Calculated properties

We ran r²SCAN+D3(BJ) on ZrTiSn2S8 (P2/m) and found that its cell length a is 6.323 angstrom, its b is 3.596 angstrom and its c lattice constant is 11.71 angstrom. Experimentally, Ba3SiO5 (I4/mcm) has a = 7.302, c = 11.218 Å (diffraction). When tetragonal tribarium silicate (I4/mcm) is calculated with r2SCAN, the cell length a is 7.298 angstrom and the c lattice constant is 11.27 angstrom. When a substitutional Zr atom (ZrAu) in cubic gold (Im-3m) (substitution level 1/32) is calculated with r2SCAN, the cell length a is 3.286 angstrom, the average bond length at the dopant site (8 nearest neighbors) is 2.869 angstrom and the relative change in volume per atom is 0.670 %. We ran r2SCAN on hexagonal Ni2AuIn (P6mm) and found that its cell length a is 5.118 angstrom, its c lattice constant is 8.610 angstrom, its ρ_calc is 10.95 g/cm3, its ⟨dNN⟩ is 2.576 angstrom and its shortest interatomic distance is 2.559 angstrom. We ran r2SCAN on La2BiO5 (C2) and found that its cell length a is 5.684 angstrom, its b is 17.01 angstrom and its c lattice constant is 5.613 angstrom. When hexagonal Ni2Cu3Al3 (P-62m) is calculated with r2SCAN, the cell length a is 6.493 angstrom, the c lattice constant is 2.697 angstrom, the ρ_calc is 6.558 g/cm3, the ⟨dNN⟩ is 2.455 angstrom and the shortest interatomic distance is 2.398 angstrom. Measurements on CdPo (F-43m) find a = 6.665 Å. We ran r2SCAN on cubic cadmium polonide (F-43m) and found that its cell length a is 6.752 angstrom. We ran r2SCAN on orthorhombic HgZn2O3 (Fdd2) and found that its cell length a is 6.767 angstrom, its b is 20.44 angstrom, its c lattice constant is 9.325 angstrom, its ρ_calc is 7.815 g/cm3, its ⟨dNN⟩ is 2.009 angstrom and its shortest interatomic distance is 1.946 angstrom.